DFT results

When Cd3SeTe2 (P-6m2) is calculated with MACE-MPA-0 (machine-learned potential), the V/N is 27.4 Å3/atom. We ran MACE-MPA-0+D3(BJ) (machine-learned potential) on wurtzite indium antimonide (P63mc) and found that its V/N is 34.7 Å3/atom. In experiments on InSb (F-43m), the volume is 34.12 Å³/atom (diffraction). When Fe2Co3Ni3 (Pmmm) (uniaxial [100] strain of +2.4%) is calculated with MEAM (force field), the V/N is 11.3 Å3/atom. We ran SevenNet-l3i5 (machine-learned potential) on MoAlB MAB phase (Cmcm) and found that its V/N is 11.7 Å3/atom. In experiments on it, the volume is 11.61 Å³/atom (diffraction).